DFT results

Within r²SCAN, the neutral point defect V_H (5-fold site) in hexagonal GdH3 (P-3c1) (Gd-rich case, periodic cell with 24 atoms) (remark: doubtful: it includes the strain energy of another functional's geometry) is found to have a defect formation enthalpy ΔHf of -0.05 eV.

S2Ta (P42/mnm) was studied in LDA, where its electronic DOS in a window of about ±0.4 eV centered on the Fermi energy equals 0.503 states/eV per atom.

Cd substituting for Zn in BaPtZn (P63/mmc) (1 in 12) was studied in optB88-vdW (remark: doubtful: it includes the strain energy of another functional's geometry), where its substitutional energy equals 0.37 eV.

Within N12, the point defect Ta_Co in C15 Co2Ti (substituted fraction x = 1/16) is found to have a substitutional energy of 0.62 eV.

a Cu2HgSe2SiTe2(110) slab (Fmm2) (thickness t = 5.9 Å) was studied in HSE (remark: doubtful: this k-mesh is coarse for a metal), where its valence band maximum below the vacuum level equals 5.71 eV.

Within PBEsol+D3(BJ), a Cs2F5OSb(100) slab (I4mm) (thickness t = 12.6 Å) is found to have a CBM depth below vacuum of 2.44 eV.

Within r²SCAN, a NiRh4(001) slab (Immm) (thickness t = 6.6 Å) is found to have an electronic DOS in a window of about ±0.2 eV centered on the Fermi energy of 1.062 states/eV per atom, a spin polarisation near the Fermi level of -4.31 % and a maximum local spin moment of 1.047 μ_B.

a CrF6Na(001) slab (Fm-3m) (thickness t = 4.1 Å) was studied in HSE, where its computed band gap equals 2.99 eV.

Within r²SCAN, a Ca5Se6Sr(010) slab (C2/m) (thickness t = 18.9 Å) is found to have a surface energy γ of 0.91 J/m^2.

In experiments on BNi2 (I4/mcm), the band gap is 0 eV (metallic, no gap). BNi2 (Pnma) was studied in HSE12, where its computed band gap equals 0.00 eV.

Within LDA, the point defect Bi_Ge in Ge2SnTe4 (P-1) (substituted fraction x = 1/10) is found to have an electronic DOS in a window of about ±0.4 eV centered on the Fermi energy of 0.403 states/eV per atom.

Within BEEF-vdW, the point defect Pd_Pt (next to 8 Pt and 4 Y) in MnPt6Y (P4/mmm) (substituted fraction x = 1/24) is found to have an electronic DOS in a window of about ±0.4 eV centered on the Fermi energy of 0.748 states/eV per atom, a spin polarisation near the Fermi level of 9.40 %, a net magnetic moment of the simulation cell (spin only) of 17.31 μ_B and a maximum local spin moment of 3.886 μ_B.

AuCu2 (I4/mmm) was studied in r²SCAN, where its a-axis length equals 3.084 Å and its lattice parameter c equals 8.538 Å.

Within HSE12, Hf4N5 (I4/m) is found to have an electronic DOS in a window of about ±0.4 eV centered on the Fermi energy of 0.145 states/eV per atom.

Within MACE-MPA-0 (machine-learned potential), the neutral point defect V_Cl in a sheet of ClH2La (72 atoms per supercell, pure elements as reference) is found to have a defect formation enthalpy ΔHf of 3.29 eV.

Within r²SCAN, Tl2MnCl2Br4 (I4/mmm) is found to have a volume of 28.7 Å³/atom.

Within HSE12s, Al3Ga2InSb6 (R3) is found to have a computed band gap of 0.96 eV.

a BS5Y6(100) slab (C2/m) (thickness t = 9.4 Å) was studied in HISS, where its computed band gap equals 0.00 eV.

In experiments on UAsTe (I4/mmm), the ordered moment is 1.59 μB (for U, at liquid helium temperature, by neutron diffraction). UAsTe (P4/nmm) was studied in HSE, where its electronic DOS in a window of about ±0.4 eV centered on the Fermi energy equals 0.456 states/eV per atom, its spin polarisation near the Fermi level equals 49.96 % and its maximum local spin moment equals 2.033 μ_B.

Within HSE, an Al5PdY3(10-10) slab (P-62m) (thickness t = 6.0 Å) is found to have an electronic DOS in a window of about ±0.2 eV centered on the Fermi energy of 0.782 states/eV per atom.

Within HSE, the neutral point defect V_Si (site 2 of 3) in Ge2Si3Sn3 (P3m1) (32 atoms per supercell, pure elements as reference) (remark: doubtful: it includes the strain energy of another functional's geometry) is found to have a defect formation enthalpy ΔHf of 1.52 eV.

Within PET-OMat-S (machine-learned potential), the neutral point defect In_Mn (next to 4 Co and 4 Mn) in CoInMn2 (F-43m) (32 atoms per supercell, pure elements as reference) is found to have a defect formation enthalpy ΔHf of 0.56 eV.

Within r²SCAN, Cl substituting for N in LaRh2B2N (I4/mmm) (1 in 5) is found to have an electronic DOS in a window of about ±0.4 eV centered on the Fermi energy of 0.229 states/eV per atom.

an AuMg2Rh(110) slab (P4/mmm) (thickness t = 9.1 Å) was studied in HISS+SOC, where its electronic DOS in a window of about ±0.2 eV centered on the Fermi energy equals 0.264 states/eV per atom.